Calculated properties

1. Ge7SSe3Te3 (space group Cm): PET-OMat-S (machine-learned potential) volume 25.5 Å³/atom
2. In2GeSiO7 (space group Cm), -1.5% biaxial strain in the (100) plane: MACE-MPA-0 (machine-learned potential) (remark: without LO-TO splitting) highest phonon wavenumber at q = 0 (without LO–TO splitting) 1012 cm^-1
3. Ta3VO8 (space group P2/m), +1% biaxial strain in the (001) plane: CHGNet 0.3.0 (machine-learned potential) volume 12.2 Å³/atom
4. trigonal cesium antimony bromide (space group P-3m1): PET-OMat-S (machine-learned potential) volume 41.1 Å³/atom; vs measured: volume 37.80 Å³/atom (diffraction)
5. SnSi5 (space group I-4m2), on the lattice of GeSi5: GFN1-xTB (tight binding) elastic stiffness coefficient c44 34.41 GPa
6. In2PI (space group P3m1), +1.6% biaxial strain in the (0001) plane: PBE+D3(BJ) lattice strain Δd/d0 of the (0001) planes -1.126 %
7. Ti6CN5 (space group P2/m), +1.5% uniaxial strain along [010]: LAK (remark: doubtful: the average over energy may be far from the value at the Fermi level itself, and can even change the other way) density of electronic states g(E) within roughly 0.4 eV on either side of the Fermi level 0.382 states/eV per atom
8. Mo3S4Se2, sheet: SevenNet-0 (machine-learned potential) heat of formation -0.86 eV atom⁻¹